First-principles data

* LaMnSi2 (space group Cmcm): r2SCAN ρ_calc 5.29 g/cm^3, energy above the convex hull of competing phases -2 meV/atom, atomisation energy per atom 4.78 eV/atom, DOS at EF 0.38 per eV per atom
* vacancy-ordered double perovskite Cs2ZrBr6 (space group Fm-3m): HSE06 calculated smallest direct gap 3.88 eV [expt.: Cs2ZrBr6 (Fm-3m): optical gap 3.76 eV (nanostructure, UV-visible absorption onset)]
* LaRh5Si2 (space group I4/mmm): r2SCAN B0 174 GPa
* Sr2SbCl (space group R-3m): r2SCAN+rVV10 magnetic moment 0.00 Bohr magnetons per atom
* Zn2SnS4 (space group I-42m): r2SCAN ρ_calc 3.98 g/cm^3, energy above the convex hull of competing phases 42 meV/atom, atomisation energy per atom 3.30 eV/atom
* Ca2SbCl (space group R-3m): HSE06 calculated band gap Eg 1.43 eV
* vacancy-ordered double perovskite Cs2TiCl6: r2SCAN+rVV10 ρ_calc 3.34 g/cm^3, energy above the convex hull of competing phases -73 meV/atom, atomisation energy per atom 3.83 eV/atom [expt.: density 3.28 g/cm³ (298 K)]
* Ca2BiBr (space group R-3m): r2SCAN+rVV10 ρ_calc 4.76 g/cm^3, energy above the convex hull of competing phases 85 meV/atom, atomisation energy per atom 3.59 eV/atom
* Sr2PBr (space group R-3m): r2SCAN+rVV10 shear modulus G 22.3 GPa, Young's modulus of elasticity 55 GPa
* Zn2VN3 (space group Cmc2_1): r2SCAN ρ_calc 5.40 g/cm^3, energy above the convex hull of competing phases -125 meV/atom, atomisation energy per atom 4.26 eV/atom
* Sr2PI (space group R-3m): r2SCAN+rVV10 shear modulus G 21.2 GPa, Young's modulus of elasticity 52 GPa
* NaBiSe2 (space group R-3m): r2SCAN+rVV10 ρ_calc 6.14 g/cm^3, energy above the convex hull of competing phases -77 meV/atom, atomisation energy per atom 3.13 eV/atom [expt.: NaBiSe2 (NaCl type, disordered cations, Fm-3m): density 6.4 g/cm³ (powder, pycnometer)]